## CoPt (Pm-3m, No. 221)
SCAN results
volume per atom: 13.5 Å3/atom
measured: CoPt (P4/mmm): volume = 13.34 Å³/atom (diffraction)

## ordered Sn0.5Si2.5N4 (R-3m, No. 166)
GFN1-xTB (tight binding) results
wavenumber of the lowest-lying optical phonon at the Brillouin zone centre (negative if imaginary): 184.3 cm^-1

## ReMnPt4Ga2 (R-3m, No. 166)
PBE results
mean density of states in a window of roughly ±0.2 eV centred on EF: 0.668 states/eV per atom
spin polarisation of the electronic states near the Fermi level: -3.67 %
maximum spin magnetic moment on a single atom: 3.598 μ_B

## vesignieite BaH2Cu3V2O10 (C2/m, No. 12), +2% equibiaxial strain in (010)
PET-MAD-S 1.6 (machine-learned potential) results
volume per atom: 11.9 Å3/atom
measured: unstrained BaH2Cu3V2O10 (C2/m): volume = 11.64 Å³/atom (diffraction)